Simulation summary

At the DFT-r2SCAN level, Y2Ir2O7 (space group Fd-3m) shows a μ_0M_s of 0.18 T and an electron spin polarisation at εF of -88 %. At the r²SCAN+U level, spinel CoCr2O4 (space group Fd-3m) shows a μ_0M_s of 0.48 T. In experiments on it, the saturation moment per atom is 0.01143 μB (normal cubic spinel, single crystal, magnetometry). At the r²SCAN+U level, K3U2ZrO9 (space group P3m1) shows a μ_0M_s of 0.051 T. According to DFT-r2SCAN, VZnGa2 (space group I-4m2) has a μ_0M_s of 0.20 T and an electron spin polarisation at εF of -95 %. According to r²SCAN+U, the titanium vanadium oxide TiVO4 (space group C2/m) has a μ_0M_s of 0.17 T. At the r²SCAN+U level, the gallium vanadium oxide Ga4VO8 (space group C2/m) shows a μ_0M_s of 0.081 T. At the r²SCAN+U level, VO2(M2) (space group C2/m) shows a μ_0M_s of 0.39 T. At the r²SCAN+U+rVV10 level, the potassium calcium manganese chloride KCaMnCl5 (space group C2/c) shows a μ_0M_s of 0.25 T. According to r²SCAN+U, the lanthanum cobalt ruthenium oxide LaCoRuO6 (space group P312) has a μ_0M_s of 0.21 T and an electron spin polarisation at εF of 100 %. According to DFT-r2SCAN, the uranium iridium carbide U2IrC2 (space group I4/mmm) has a μ_0M_s of 0.40 T and an electron spin polarisation at εF of 64 %. At the r²SCAN+rVV10 level, AuSiF6 (space group P-1) shows a μ_0M_s of 0.12 T. At the r²SCAN+U level, gamma-Ti3O5 shows a μ_0M_s of 0.27 T. According to DFT-r2SCAN, cubic perovskite FeSrO3 (space group Pm-3m) has a μ_0M_s of 0.82 T and an electron spin polarisation at εF of 13 %. Experimentally, FeSrO3 (Pm-3m) has a saturation moment per atom of 0.7 μB (in a saturating field, 4 K, pulsed-field magnetization along [111]).